Computed values

CaPd2Si(101) surface (Pnma) by r2SCAN -> WF 2.91 eV
Ni3Pt4Ga(116) surface (I4/mmm) by LDA -> WF 5.38 eV
La4SbTe7(111) surface (P-4m2) by r2SCAN -> WF 3.88 eV
Pd3Sb(221) surface (Pmma) by r2SCAN -> WF 4.74 eV
TaNb6Au (Pm-3), (211) surface by r2SCAN -> WF 3.90 eV
Cu4Ag(310) surface (I4/m) by r2SCAN -> WF 4.43 eV
Sc2PbP(10-14) surface (R-3m) by r²SCAN+rVV10 -> WF 3.79 eV
Co5Ga(11-2) surface (C2/m) by r2SCAN -> WF 4.92 eV
tetragonal Cr5Si3(001) surface by r2SCAN -> WF 4.19 eV
SrCu4Sn2(110) surface (I4/mcm) by r2SCAN -> WF 2.57 eV
CePd2In6Sn(105) surface (I4/mmm) by RPBE -> WF 3.70 eV
Cu2HfSn(110) surface (Fm-3m) by r2SCAN -> WF 4.57 eV
TaNi3 (Pmmn), (010) surface, no spin by r2SCAN -> WF 4.89 eV
1T-vanadium diselenide(0001) surface by r2SCAN -> WF 5.40 eV; vs expt.: VSe2 (P-3m1): work function 5 eV (film, 1 layer, 300 K, synchrotron photoemission)
V3O5 (P2/c), (001) surface by r2SCAN -> WF 4.77 eV
La2Cu9In3 (Pnnm), (010) surface by r2SCAN -> WF 3.24 eV
PrMgGe(112) surface (P4/nmm) by r2SCAN -> WF 3.35 eV
Ca2SnGe2(301) surface (P4/mbm) by r2SCAN -> WF 3.50 eV
V5GeSi2 (Fmmm), (001) surface by r2SCAN -> WF 4.46 eV
Lu2RhHg(110) surface (P4/mmm) by r2SCAN -> WF 3.66 eV
LiRh2Sb(331) surface (Fm-3m) by r2SCAN -> WF 3.98 eV
Zr5Sn3(0001) surface (P63/mcm) by LDA -> WF 3.61 eV
TbAl4(101) surface (Imma) by r2SCAN -> WF 4.09 eV
HoNiSi2(001) surface (Cmcm), NM calculation by r2SCAN -> WF 4.18 eV
MgBC(0001) surface (P-6m2) by r2SCAN -> WF 3.88 eV
TiMnSi2(010) surface (Pbam) by r2SCAN -> WF 3.83 eV
RuZn4(121) surface (I4/m) by r2SCAN -> WF 4.65 eV
Ta4VSi3 (I4/mcm), (411) surface by r2SCAN -> WF 4.19 eV
Sc3Ni2(201) surface (P4/mbm), NM calculation by r2SCAN -> WF 3.19 eV
Sc2InS(10-11) surface (P63/mmc) by r²SCAN+rVV10 -> WF 3.74 eV
NiAuIn2(01-11) surface (P-3m1), NM calculation by r2SCAN -> WF 4.36 eV
Pd4Ge(221) surface (P-1) by RPBE -> WF 4.75 eV